{"formula": "BAs (boron arsenide)", "sg": "#194", "xc": "DFT-LDA", "remark": "without LO-TO splitting", "highest Γ-point phonon frequency [cm-1]": 850, "expt.": "BAs (zinc blende, F-43m): highest zone-centre phonon = 697.7 cm⁻¹ (single crystal, Raman spectroscopy)"}
{"formula": "Y2CdS4 thiospinel", "case": "(001) in-plane biaxial strain of +3%", "xc": "r2SCAN meta-GGA", "density [g/cm3]": 3.833, "nearest-neighbor distance averaged over all atoms [Å]": 2.637, "shortest S–neighbor distance in the first coordination shell [Å]": 2.600, "longest S bond length in the first coordination shell [Å]": 2.768, "strain along the (001) plane normal [%]": -3.955, "expt.": "unstrained Y2CdS4 (spinel, Fd-3m): density = 3.94 g/cm³ (calculated from X-ray cell)"}
{"formula": "HfZr2TaO8", "sg": "#115", "case": "under biaxial strain of -3% in the (100) plane, other dimensions fixed", "xc": "DFT-LDA", "remark": "doubtful", "DOS near EF (about ±0.4 eV) [states/eV per atom]": 0.299}
{"formula": "NaLiSi2", "sg": "Imm2", "xc": "DFT (PBEsol)", "volume [Å^3/atom]": 25.3}
{"formula": "Mo6PtAl", "sg": "#200", "xc": "PET-OMat-S (machine-learned potential)", "heat of formation [eV per atom]": -0.20}
{"formula": "Mg2Pt3O8", "sg": "R-3m", "case": "+3% biaxial strain in the (10-10) plane", "xc": "PBE0@PBE", "calculated VBM–CBM gap [eV]": 4.11}
{"formula": "SnGeSi2O8", "sg": "#5", "case": "+1.6% uniaxial deformation along [100]", "xc": "HSE06@PBE", "calculated lowest direct band-gap energy E_dir [eV]": 5.338}
{"formula": "ReZn", "sg": "#221", "xc": "DFT (PBEsol)", "DOS near EF (about ±0.2 eV) [states/eV per atom]": 0.821, "mean Fermi velocity ⟨vF⟩ [10⁵ m/s]": 5.776}
{"formula": "Sn3MoSe4Te4", "sg": "#156", "xc": "DFT-LDA", "remark": "doubtful: it includes the strain energy of another functional's geometry", "heat of formation [eV per atom]": -0.08}
{"formula": "zinc-blende ZnTe", "xc": "DFT (PBE)", "volume [Å^3/atom]": 29.7, "expt.": "volume = 28.08 Å³/atom (diffraction)"}
{"formula": "Pb2SSe", "sg": "#59", "xc": "DFT (PBE)", "remark": "without LO-TO splitting", "highest Γ-point phonon frequency [cm-1]": 180}
{"formula": "Eu2GeS4", "sg": "P21", "xc": "PBE+U", "total magnetic moment per atom [μ_B/atom]": 2.00}
{"formula": "marcasite-type ruthenium diantimonide", "sg": "#58", "xc": "rVV10", "remark": "doubtful: the gap is so narrow that the bands may be crossed or inverted", "calculated lowest direct band-gap energy E_dir [eV]": 0.478, "expt.": "smallest direct gap = 0.79 eV (orthorhombic marcasite-type, single crystal, along c, infrared reflectivity)"}
{"formula": "Ta2Nb3N5", "sg": "P-6m2", "case": "-2.25% biaxial strain in the (0001) plane, other dimensions held", "xc": "DFT (PBE)", "lowest Γ-point phonon frequency excluding acoustic modes (imaginary reported as negative) [cm-1]": 95.16}
{"formula": "2H-SiC", "sg": "P63mc", "case": "-2.25% uniaxial strain along [11-20]", "xc": "WC", "electron effective mass m* [m₀]": 0.35, "expt.": "unstrained SiC (α, P63mc): electron mass = 0.6 m_e (averaged effective mass)"}
{"formula": "ScBN2", "sg": "#160", "xc": "PET-MAD-S 1.6 (machine-learned potential)", "remark": "without LO-TO splitting", "highest Γ-point phonon frequency [cm-1]": 1029}
{"formula": "W2RuAl5", "sg": "P4/mmm", "xc": "DFT (PBEsol)", "volume [Å^3/atom]": 14.8}
{"formula": "Ni4TiSiO8", "sg": "#216", "case": "+1.6% [001] uniaxial strain, lateral dimensions fixed", "xc": "DFT (PBEsol)", "nearest-neighbor distance averaged over all atoms [Å]": 1.829, "shortest O–neighbor distance in the first coordination shell [Å]": 1.679, "longest O bond length in the first coordination shell [Å]": 2.021}
{"formula": "hexagonal cadmium sulfide", "xc": "DFT-LDA", "volume [Å^3/atom]": 24.1, "expt.": "volume = 25.12 Å³/atom (diffraction)"}
{"formula": "FeCuSbAs", "sg": "P3m1", "xc": "PET-OMat-S (machine-learned potential)", "heat of formation [eV per atom]": 0.04}
{"formula": "GeSi3O8", "sg": "#65", "case": "(001) in-plane biaxial strain of +1.6%", "xc": "TPSS", "directionally averaged hole effective mass (harmonic mean) [m₀]": 1.318, "strain-induced change in total energy [meV per atom]": 5.760, "average in-plane stress (tensile positive) [GPa]": 6.953}
{"formula": "AgCo2Ni", "sg": "#139", "xc": "EAM (force field)", "shear modulus (VRH average) [GPa]": 41.60, "Young's modulus (Voigt–Reuss–Hill average) [GPa]": 114.0, "elastic modulus C11 [GPa]": 171.2, "elastic modulus C12 [GPa]": 138.7, "elastic modulus C13 [GPa]": 130.2, "elastic modulus C33 [GPa]": 182.1}
{"formula": "Sn3GeS8", "case": "sheet", "xc": "DFT (PBE)", "VBM depth below vacuum [eV]": 6.96}
{"formula": "Fe2CoNi", "sg": "#99", "xc": "MACE-MPA-0 (machine-learned potential)", "K0 [GPa]": 151}
{"formula": "CdHg3Zn2O6", "sg": "P3m1", "xc": "DFT (PBEsol)", "volume [Å^3/atom]": 15.1}
{"formula": "Na3BrI2", "sg": "#164", "case": "(0001) in-plane biaxial strain of +2%", "xc": "PET-OMAD-S (machine-learned potential)", "volume [Å^3/atom]": 31.2}
{"formula": "Pt4GeV", "sg": "#187", "xc": "MACE-MPA-0 (machine-learned potential)", "volume [Å^3/atom]": 15.4}
{"formula": "wurtzite GaP", "sg": "P63mc", "xc": "PET-OMat-S (machine-learned potential)", "lowest Γ-point phonon frequency excluding acoustic modes (imaginary reported as negative) [cm-1]": 69.79}
{"formula": "KYF4 (potassium yttrium tetrafluoride)", "sg": "#166", "xc": "optB86b-vdW", "electron effective mass m* [m₀]": 0.56}
{"formula": "Al2PAs", "sg": "#160", "case": "at 6 GPa", "xc": "GW (G₀W₀@PBE)", "calculated VBM–CBM gap [eV]": 1.93}
{"formula": "Ga2AlAs3", "sg": "C222", "xc": "PBE+D3(BJ)", "heat of formation [eV per atom]": -0.35}
{"formula": "B2 AlRu", "sg": "Pm-3m", "xc": "PW91", "DOS near EF (about ±0.2 eV) [states/eV per atom]": 0.821, "mean Fermi velocity ⟨vF⟩ [10⁵ m/s]": 5.395}